Simulation summary

Bi$_{2}$Ca$_{4}$O [No. 139] by DFT-PBEsol → volume per atom 25.9 A^3/atom
HfTiSnS6 [R-3], +0.75% uniaxial strain along [11-20] by HSE06+D3 → mean ε$_{trans}$ -0.167 %
ZrCr$_{4}$Se$_{8}$ [No. 164], (0001) biaxial strain, ε = +2.25% by SevenNet-0 (machine-learned potential) → volume per atom 22.0 A^3/atom
AgBaPO$_{4}$ [No. 113] by rSCAN → calculated bandgap 2.42 eV
Co$_{4}$Cr [No. 87] by MEAM (force field) → bulk modulus B 193 GPa
TaHfBa$_{2}$O$_{6}$ [No. 123] by DFT-PBEsol → softest optical mode frequency at q = 0 (negative if unstable) 85.84 cm-1
CaCdAs [C2/m], on the lattice of CaZnAs by hybrid DFT (HSE06) → calculated bandgap 1.05 eV
isoferroplatinum (Pt$_{3}$Fe), biaxially strained by +1.6% in the (001) plane, cell otherwise fixed by DFT (LDA) (remark: not the ground state) → magnetic moment per atom 1.04 Bohr magnetons per atom [measured: unstrained Fe0.25Pt0.75 (alloy, Fm-3m): saturation moment per atom = 0.94 μB (4.2 K, magnetization)]
LiRbH$_{2}$Br$_{2}$Cl$_{2}$ [No. 5], under uniaxial strain of -1.2% in the [010] direction by DFT (r2SCAN) → directional harmonic mean hole mass ⟨1/m$_{h}$*⟩⁻¹ 1.745 m₀
Sc3CP [Cmcm] by DFT-PBEsol → heat of formation -0.98 eV/atom
Fe2Sn [P-3m1], spins ferromagnetic by RPA@PBEsol (remark: doubtful: it includes the strain energy of another functional's geometry) → heat of formation 0.13 eV/atom
In4Ga2N3As3 [P3m1] by hybrid DFT (HSE06) → calculated bandgap 0.00 eV
monoclinic Rh2SrSiGe [Cm] by SG4 (remark: doubtful: it includes the strain energy of another functional's geometry) → heat of formation -0.88 eV/atom
NiCo$_{5}$ [No. 65], under uniaxial strain of +1.6% in the [100] direction by DFT (LDA) → magnetic moment per atom 1.42 Bohr magnetons per atom
PbZnO$_{3}$ [No. 155] by DFT-PBEsol → heat of formation -1.08 eV/atom
Mo$_{2}$SnS$_{2}$Se$_{4}$ [No. 156] by hybrid DFT (HSE06) (remark: doubtful: it includes the strain energy of another functional's geometry) → heat of formation -0.34 eV/atom
La$_{4}$Ge$_{2}$SSe [No. 65] by hybrid DFT (HSE06) → volume per atom 28.7 A^3/atom
Nb2CoCu [I4/mmm], +3% uniaxial strain along [110] by hybrid DFT (HSE06) → calculated bandgap 0.00 eV
CdPb$_{3}$Se$_{4}$ [No. 139] by TM (remark: doubtful) → k (589 nm) 2.546
PbAl$_{2}$GaLa$_{2}$ [No. 187] by optB88-vdW (remark: doubtful: it includes the strain energy of another functional's geometry) → heat of formation -0.48 eV/atom
Hg$_{2}$Pb$_{4}$SeTe$_{5}$ [No. 8] by DFT (r2SCAN) → heat of formation -0.32 eV/atom
Ni$_{2}$CeMgP$_{2}$ [No. 164] by hybrid DFT (HSE06) → D(E) averaged from about 0.2 eV below to about 0.2 eV above E$_{F}$ 0.108 states/eV per atom
NiUP$_{2}$ [No. 129], (001) biaxial strain, ε = +0.5% by DFT (LDA) → magnetic moment per atom 0.24 Bohr magnetons per atom
BiCuAg [No. 139] by DFT (r2SCAN) → volume per atom 20.2 A^3/atom